Simulation summary

Zn$_{3}$Be$_{3}$Te$_{4}$Se$_{2}$ [P1]; GGA-PBEsol (remark: doubtful: it relaxed to a cell whose proportions differ from the given one's by over 8%); longitudinal speed of sound in a polycrystal 4.374 km/s; transverse speed of sound in a polycrystal 2.459 km/s; elastic Debye temperature 286.2 K
ZrHfCa$_{2}$SbP$_{3}$ [Pm], -0.5% biaxial strain in the (001) plane; r²SCAN; lowest optical phonon at the zone centre (negative if imaginary) 81.52 cm⁻¹
famatinite-type Ga$_{3}$InN$_{4}$; LDA; calculated smallest direct gap 1.058 eV; vs expt.: Ga3InN4 (alloy, P63mc): band gap 2.55 eV (film, 105 nm, 295 K, optical transmission)
PbTe$_{2}$ [I4/mcm]; GGA-PBEsol; density of states within about 0.4 eV of the Fermi level 0.215 states/eV per atom
Al$_{2}$AsSb [P3m1], -0.5% biaxial strain in the (0001) plane; MACE-MPA-0 (machine-learned potential); energy relative to the unstrained cell 0.468 meV/atom; mean in-plane stress, positive in tension -0.580 GPa
PbHf$_{2}$SiO$_{8}$ [Cmm2], on the lattice of Hf2SnSiO8; HSE; calculated smallest direct gap 3.320 eV
GaAl3N4 [Cm], -1% biaxial strain in the (001) plane; HSE; calculated band gap 5.01 eV; vs expt.: Al0.75Ga0.25N (alloy, wurtzite, P63mc): band gap 5.25 eV (film, 300 K, deep-UV photoluminescence)
Ni5Tl [Cmmm]; GGA-PBEsol; bulk modulus 186 GPa